| Compound | Symmetry | Case | Method | Remark | Result | experimental value |
|---|---|---|---|---|---|---|
| tetragonal LaOCl | #129 | at a pressure of 4.5 GPa | PET-MAD-S 1.6 (machine-learned potential) | - | directionally averaged lattice thermal conductivity κ_L at 300 K 9.147 W m-1 K-1; κ_lat ⊥ c at 300 K 11.67 W m-1 K-1; c-axis phonon thermal conductivity κ_ph at T = 300 K 4.107 W m-1 K-1; Tr(κ_L)/3 at 300 K with zero isotopic mass variance 9.276 W m-1 K-1 | - |
| CsCl-type RhAl | - | - | PET-OMAD-S (machine-learned potential) | - | bulk modulus K 190 GPa | - |
| Cu | Fm-3m | - | PBEsol | - | room-temperature resistivity 1.7 uOhm cm | resistivity 1.71 μΩ cm (fcc, 300 K) |
| AlB2-type MoB2 | - | - | PBEsol | - | average DOS within approximately ±0.2 eV of the Fermi level 0.483 states/eV per atom; average Fermi velocity 6.580 10⁵ m/s; isotropically averaged Drude plasma energy 8.335 eV; Drude ħω_p (ab-plane component) 7.968 eV; Drude ħω_p (c-axis component) 9.026 eV; mean ρ_0 × λ over crystal directions 5.155 10⁻¹⁶ Ω m² | - |
| marcasite-type RuAs2 | #58 | at a pressure of 6 GPa | PBEsol | - | mean atomic volume 16.1 A^3/atom | RuAs2 (Pnnm) at ambient pressure: volume 16.61 Å³/atom (diffraction) |
| tetragonal SrPd2P2 | #139 | - | PBEsol | - | formation energy from the elements -0.89 eV per atom | - |
| cubic ordered Zn0.25Cd0.75S | #215 | - | PBEsol | - | computed electronic band gap 1.17 eV | - |
| rhombohedral GaBAs2 | #166 | - | r2SCAN | - | average DOS within approximately ±0.2 eV of the Fermi level 0.370 states/eV per atom; average Fermi velocity 10.24 10⁵ m/s | - |
| AlPb | P4/mmm | - | rSCAN | doubtful: the cell and its end members may not have kept one structure | enthalpy of mixing ΔH_mix with respect to pure Fm-3m lead and Fm-3m aluminum 347.0 meV/atom | - |
| tetragonal Ru3Ag | #123 | - | PBEsol | - | bulk modulus K 250 GPa | - |
| cubic CsAu | #221 | -0.5% (001) biaxial strain | PBEsol | - | density 7.712 g cm⁻³; average nearest-neighbor distance ⟨d_NN⟩ 3.587 angstrom; shortest bond length from Cs to its first coordination sphere 3.587 angstrom; longest center-to-vertex distance in the Cs coordination polyhedron 3.587 angstrom; strain component in the direction normal to (001) 0.539 % | unstrained CsAu (CsCl type, Pm-3m): density 7.065 g/cm³ |
| hcp Zn | #194 | - | PBEsol | - | phonon-induced electrical resistivity parallel to the basal plane at 300 K 5.951 uOhm cm; e-ph resistivity at 300 K (I ∥ c) 7.314 uOhm cm; λ_e-ph 0.472; mean free path of electrons at 300 K 15.41 nm | resistivity 5.9 μΩ cm (hexagonal, single crystal, in the basal plane, 298 K), resistivity 6 μΩ cm (along c, heading says room temperature, text says near 0 C), electron–phonon coupling constant 0.38 (by McMillan's formula, from Tc and Debye temperature, mu* = 0.1) |
| tetragonal ordered Cd0.5Hg0.5Se | #115 | - | PBE | - | formation energy from the elements -0.44 eV per atom | - |
| tetragonal Ti2Cd | #139 | - | r2SCAN | - | average DOS within approximately ±0.2 eV of the Fermi level 0.530 states/eV per atom; average Fermi velocity 3.022 10⁵ m/s; isotropically averaged Drude plasma energy 3.327 eV; Drude ħω_p (ab-plane component) 3.470 eV; Drude ħω_p (c-axis component) 3.020 eV; mean ρ_0 × λ over crystal directions 19.09 10⁻¹⁶ Ω m² | - |
| cubic NiCu3 | #221 | - | PBEsol | doubtful | average Fermi velocity 4.351 10⁵ m/s | - |
| cubic Cs2AgSbCl6 | - | at a pressure of 2 GPa | LDA | - | CBM effective mass 0.34 m_e | - |